DFT results

| Crystal | Space group | Case | Method | Remark | Result | measured |
|---|---|---|---|---|---|---|
| triclinic Na₂Ba₂UO₂S₄ | P1̄ | (001) in-plane biaxial strain of +1.5% | PET-OMat-S (machine-learned potential) | - | mean atomic volume 24.4 A^3/atom | unstrained Na2Ba2UO2S4 (P-1): volume 22.92 Å³/atom (100 K, diffraction) |
| monoclinic Ba₃CaLa₂N₄ | Pm | at 4.5 GPa | r2SCAN | - | mean atomic volume 23.3 A^3/atom | - |
| Fe2Al3 | I4/mmm | - | MACE-MPA-0 (machine-learned potential) | without LO-TO splitting | highest phonon wavenumber at q = 0 (without LO–TO splitting) 365 cm-1 | - |
| Mn4Pd8MgGaBi2 | C2/m | - | MACE-MPA-0 (machine-learned potential) | - | enthalpy of formation -0.34 eV per atom | - |
| orthorhombic MnGa₆ | Cmcm | - | PBEsol | - | enthalpy of formation -0.07 eV per atom | - |
| rhombohedral HfTa₃Nb₃C₇ | R3m | at 7.5 GPa | PBEsol | - | mean atomic volume 10.9 A^3/atom | - |
| hexagonal PtPd₁₅ | P6̄m2 | - | r2SCAN | - | density of states within about 0.4 eV of the Fermi energy 1.851 states/eV per atom | - |
| tetragonal Hf₂CrNi | P4/mmm | - | PBEsol+DMFT | - | computed VBM–CBM gap 0.00 eV | - |
| RuNiCu | Imm2 | +0.8% uniaxial strain along [010] | PET-OMAD-S (machine-learned potential) | - | mean atomic volume 11.8 A^3/atom | - |
| Ruddlesden-Popper Sr2TiO4 | I4/mmm | +1.5% uniaxial strain along [110] | PET-OMat-S (machine-learned potential) | - | mean atomic volume 14.1 A^3/atom | unstrained Sr2TiO4 (I4/mmm): volume 13.58 Å³/atom (diffraction) |
| orthorhombic Al₄Se₄TeS | Pmm2 | (100) in-plane biaxial strain of -3% | r2SCAN | doubtful | harmonic average of the effective mass of holes over crystal directions 0.648 m_e | - |
| Sc2TiZnN | P4/mmm | - | r²SCAN+rVV10 | - | computed VBM–CBM gap 0.00 eV | - |